DFT results

According to DFT-PBEsol, CaHOF in R3m, no. 160 has an average volume per atom of 13.4 Å3/atom.
According to PET-OMat-S+D3(BJ) (machine-learned potential), Al3Co3V2NbLi3 in Imm2, no. 44 has an average volume per atom of 11.9 Å3/atom.
According to SevenNet-0 (machine-learned potential), Mg5Pd in P-62m, no. 189 has an average volume per atom of 19.8 Å3/atom.
At the DFT (r2SCAN) level, MgBa3Ge2 in Pn-3m, no. 224 shows an average volume per atom of 39.1 Å3/atom.
At the DFT-PBEsol level, PtV3N in Pm-3m, no. 221 shows an average volume per atom of 11.8 Å3/atom.
According to PET-OMat-S (machine-learned potential), CuBaP in I41md, no. 109 has an average volume per atom of 23.6 Å3/atom.
According to hybrid DFT (HSE06), RhMo in P4/mmm, no. 123 has an average volume per atom of 14.2 Å3/atom.
According to PBEsol+D3, sodium nitrite (NaNO2) in Imm2, no. 44 (at 10 GPa) has an average volume per atom of 10.4 Å3/atom. Experimentally, NaNO2 (Imm2) at ambient pressure has a volume of 13.00 Å³/atom (30 K, diffraction).